Calculated properties

Formula & Symmetry & Case & measured & Method & Remark & Result \\
\hline
Pd4InGaAl4 & C2/m & at 9 GPa & - & HISS & - & N(E) within ~0.2 eV of E_F 0.194 states/eV per atom \\
BaAgCu & P-6m2 & - & - & LDA (VWN) & - & N(E) within ~0.2 eV of E_F 0.439 states/eV per atom; mean carrier speed at the Fermi energy 5.355 10⁵ m/s \\
Cu2ZnPbSe4 & I-4 & at 2 GPa & - & r2SCAN-L & - & N(E) within ~0.2 eV of E_F 0.277 states/eV per atom \\
Na2CuSiS2Se2 & Fmm2 & - & - & HSE06 & - & N(E) within ~0.2 eV of E_F 0.203 states/eV per atom \\
Hf2WSb & P4/mmm & - & - & PBEsol & - & N(E) within ~0.2 eV of E_F 0.707 states/eV per atom; mean carrier speed at the Fermi energy 4.238 10⁵ m/s; G_Hill 64.69 GPa; Hill-averaged Young's modulus 170.2 GPa; elastic constant C11 223.7 GPa; elastic constant C12 141.3 GPa \\
YMn2Si2 & I4/mmm & on the lattice of ScMn2Si2 & unstrained YMn2Si2 (I4/mmm): ordered moment 2.4 μB (for Mn, 80 K, neutron powder diffraction) & WC & - & N(E) within ~0.2 eV of E_F 0.499 states/eV per atom; spin polarization ratio near the Fermi energy 19.60 %; highest spin moment of any atom 1.641 Bohr magnetons \\
GeGa2Te4 & R-3m & - & - & LDA & - & N(E) within ~0.2 eV of E_F 0.355 states/eV per atom; G_Hill 12.68 GPa; Hill-averaged Young's modulus 34.39 GPa; elastic constant C11 84.09 GPa; elastic constant C12 38.72 GPa; elastic constant C13 26.64 GPa \\
HfV3N4 & I4/mmm & - & - & HSE06 & - & N(E) within ~0.2 eV of E_F 0.576 states/eV per atom \\
SrMg2SnSi & I4mm & - & - & HSE06 & doubtful & N(E) within ~0.2 eV of E_F 0.223 states/eV per atom \\
Er2SbO2 & I4/mmm & - & - & LDA+U & - & N(E) within ~0.2 eV of E_F 1.899 states/eV per atom; spin polarization ratio near the Fermi energy -90.77 %; highest spin moment of any atom 2.691 Bohr magnetons \\
Cr3Ge & Pm-3n & -1.5% biaxial strain in the (111) plane & - & HSE06 & - & N(E) within ~0.2 eV of E_F 0.531 states/eV per atom; strain energy per atom 8.227 meV atom⁻¹; half-trace of the in-plane stress tensor (compression negative) -7.791 GPa \\
CaScAu2Ga2 & P-3m1 & at 4 GPa & - & HSE06 & - & N(E) within ~0.2 eV of E_F 0.327 states/eV per atom \\